Bi$_{2}$Sr$_{3}$Se$_{6}$ (R$\bar{3}$m), [1$\bar{1}$00] axis strained by -1.5%, remaining dimensions unchanged by HISS -> calculated minimum direct band gap 1.460 eV
CaBa$_{2}$Se$_{3}$ (P$\bar{3}$m1), using the Ba$_{2}$CaTe$_{3}$ cell parameters by LC-ωPBE -> calculated minimum direct band gap 7.668 eV
Ba2SrMg2P4 (C2/m) by HSE06 -> calculated minimum direct band gap 0.940 eV
TiHf$_{3}$Ba$_{4}$O$_{12}$ (Amm2) by M06-2X -> calculated minimum direct band gap 8.203 eV
Al$_{4}$NAs$_{2}$P (P3m1) by HISS -> calculated minimum direct band gap 0.964 eV, m$_{h}$* (harmonic average over directions) 0.358 m₀
Hg$_{2}$Zn$_{4}$Se$_{2}$TeS$_{3}$ (C2) by r2SCAN -> calculated minimum direct band gap 0.898 eV
LiBeAs (P4/nmm) by PBEsol -> calculated minimum direct band gap 1.268 eV
chalcopyrite MgSiAs2 (I-42d), -3% biaxial strain in the (110) plane by sX-LDA -> calculated minimum direct band gap 1.259 eV; vs observed: unstrained MgSiAs2 (I-42d): optical gap = 1.83 eV (at an unstated temperature)
PbCa$_{4}$Te$_{5}$ (I4/mmm) by PBEsol -> calculated minimum direct band gap 1.238 eV
AlAuSe$_{2}$ (R$\bar{3}$m), using the AuAlS$_{2}$ cell parameters by HSE06 -> calculated minimum direct band gap 2.884 eV
NaTl2InBr4 (P2/m) by TASK -> calculated minimum direct band gap 3.181 eV
HgCd$_{3}$Se$_{4}$ (R3m) by DD-r2SCANH -> calculated minimum direct band gap 1.026 eV